First-principles data

Within LDA, InAl2PAs2 (space group I-4m2) is found to have an average electron effective mass of 0.09 m₀.
Y2Al3In3N8 (space group R-3m) was studied in PET-OMAD-S+D3(BJ) (machine-learned potential), where its c44 equals 109.6 GPa, its maximum zone-centre phonon frequency ω_max of the modelled cell equals 671.1 1/cm, its Voigt-Reuss-Hill Poisson ratio ν_VRH equals 0.269, its longitudinal sound velocity v_l (polycrystalline) equals 7.171 km s⁻¹, its transverse wave speed c_T in a polycrystalline solid equals 4.033 km s⁻¹ and its Debye temperature (elastic) equals 598.5 K.
Within r2SCAN, HgZn5S4Se2 (space group Cm) is found to have a mean nearest-neighbour (NN) distance of zinc for a coordination number of 4 of 2.383 Å.
Within LDA, the point defect Mo_Nb (site 2 of 4) in ordered NbAs0.5P0.5 (space group P1) (1 in 12) (remark: doubtful: it includes the strain energy of another functional's geometry) is found to have an energy of substitution of 0.88 eV.
The (11-20) surface of Al2NP (space group P3m1) (5.2 Å film) was studied in PW91, where its E_vac − E_VBM equals 5.27 eV.
Within SCAN, ScTaAlGaSi2 (space group C2) (remark: doubtful: it includes the strain energy of another functional's geometry) is found to have an energy of mixing ΔE_mix (reference states: ScTaGa2Si2 and ScTaAl2Si2, both in space group C2) of 2.324 meV/atom.
Within r2SCAN+rVV10, the point defect C_P in BP (space group R3m) (1 in 25) is found to have a unit cell dimension a of 3.182 Å, a cell parameter along the c axis of 11.15 Å, an average distance from the dopant site to its 3 nearest neighbors of 1.552 Å and a per-atom volume change ΔV/V_0 of -2.187 %.
Within optB88-vdW, Ta substituting for Th in ThCr2Si2 (space group I4/mmm) (1 in 5) is found to have a D(E) averaged from about 0.4 eV below to about 0.4 eV above E_F of 0.854 states/eV per atom, a total spin magnetic moment of the cell of 0.000 Bohr magnetons and a largest local magnetic moment (spin contribution) of 2.009 Bohr magnetons.
Within PBE, a nanosheet of Nb3SnSe5S3 (remark: doubtful: it includes the strain energy of another functional's geometry) is found to have a ΔE_f of -0.70 eV per atom.
Within PBE, the point defect Ge_As in PtAs (space group P63/mmc) (6.25% Ge) is found to have a D(E) averaged from about 0.4 eV below to about 0.4 eV above E_F of 0.520 states/eV per atom.
Within r2SCAN, the point defect Pb_Ga (site 1 of 2) in InGa4AlP6 (space group R3) (1 in 8) (remark: doubtful) is found to have a total spin magnetic moment of the cell of 0.126 Bohr magnetons and a largest local magnetic moment (spin contribution) of 0.018 Bohr magnetons.
In the lab, ZnSnO3 (R-3) shows a band gap of 3.7 eV (powder, optical absorption). ZnSnO3 (space group C2/m) was studied in PBE+D3, where its theoretical direct gap E_g,dir equals 0.546 eV.
TaSn4S10 (space group P-3m1) was studied in PBE+rVV10L, where its D(E) averaged from about 0.4 eV below to about 0.4 eV above E_F equals 0.173 states/eV per atom.
PbSiC2 (space group P3m1) was studied in LDA, where its cell volume per atom equals 14.0 Å3/atom.
A (010)-oriented surface of Au2O3 (space group Fdd2) (9.6 Å film) was studied in r2SCAN, where its electron affinity equals 6.30 eV.
Within LDA, Sb2Te3 (space group R-3m) is found to have a theoretical electronic gap between occupied and empty levels of 0.152 eV.